{"formula": "intermetallic MgRhCuIn", "sg": "#47", "xc": "mBEEF", "DOS near E_F (about ±0.2 eV) [states/eV per atom]": 0.428, "avg. Fermi velocity v_F [10⁵ m/s]": 6.135}
{"formula": "RbNaCdTe2", "sg": "I-4m2", "xc": "DFT (LDA)", "effective mass of electrons [m₀]": 0.13}
{"formula": "cobalt aluminum silicide Co2AlSi", "sg": "#225", "case": "(110) in-plane biaxial strain of -0.8%", "xc": "DFT (LDA)", "net magnetic moment μ [μB per atom]": 0.22}
{"formula": "Al4CS4", "sg": "#36", "xc": "DFT (r2SCAN)", "volume [Å³ per atom]": 19.8}
{"formula": "nickel indium tin selenide Ni3InSnSe2", "sg": "#166", "xc": "PET-OMat-S (machine-learned potential)", "remark": "without LO-TO splitting", "highest phonon wavenumber at q = 0 (without LO–TO splitting) [cm^-1]": 323}
{"formula": "intermetallic Hf3Ru2Co", "sg": "#123", "xc": "PET-OMat-S (machine-learned potential)", "formation energy per atom [eV/atom]": -0.65}
{"formula": "W6IrAl", "sg": "Pm-3", "xc": "DFT-PBEsol", "bulk modulus B_0 [GPa]": 303}
{"formula": "InYSTe", "sg": "#160", "xc": "DFT-PBEsol", "C13 [GPa]": 24.66, "C33 [GPa]": 41.84, "C44 [GPa]": 17.44, "Hill-averaged Poisson ratio": 0.288, "speed of sound (longitudinal, polycrystalline) [km s⁻¹]": 3.259, "aggregate shear-wave velocity V_S [km s⁻¹]": 1.777}
{"formula": "CaZnBiH", "sg": "P3m1", "xc": "LAK", "calculated electronic band gap [eV]": 1.01}
{"formula": "bismuth vanadium oxide BiVO4", "sg": "#12", "measured": "BiVO4 (C2/c): highest zone-centre phonon 831 cm⁻¹ (295 K, Raman scattering)", "xc": "DFT (r2SCAN)", "remark": "without LO-TO splitting", "highest phonon wavenumber at q = 0 (without LO–TO splitting) [cm^-1]": 912}
{"formula": "PbGeSnSSe2", "sg": "#38", "xc": "SevenNet-0 (machine-learned potential)", "formation energy per atom [eV/atom]": -0.38}
{"formula": "Y3BiO2S4", "sg": "Cm", "xc": "DFT (r2SCAN)", "volume [Å³ per atom]": 19.9}
{"formula": "LiCu2VSe2S2", "sg": "P2", "xc": "DFT (r2SCAN)", "formation energy per atom [eV/atom]": -0.84}
{"formula": "intermetallic TiPd7", "sg": "#139", "case": "(100) in-plane biaxial strain of -1.2%", "xc": "EAM (force field)", "remark": "without LO-TO splitting", "highest phonon wavenumber at q = 0 (without LO–TO splitting) [cm^-1]": 255}
{"formula": "intermetallic RuTiAl", "sg": "#107", "xc": "DFT-PBEsol", "net magnetic moment μ [μB per atom]": 0.20}
{"formula": "Cr3Al", "sg": "Pm-3n", "xc": "PBEsol+DMFT", "largest screened d-shell local moment in the paramagnetic phase [Bohr magnetons]": 0.186, "maximum short-time (τ = 0) d-shell moment [Bohr magnetons]": 1.986, "m*/m_band": 1.283}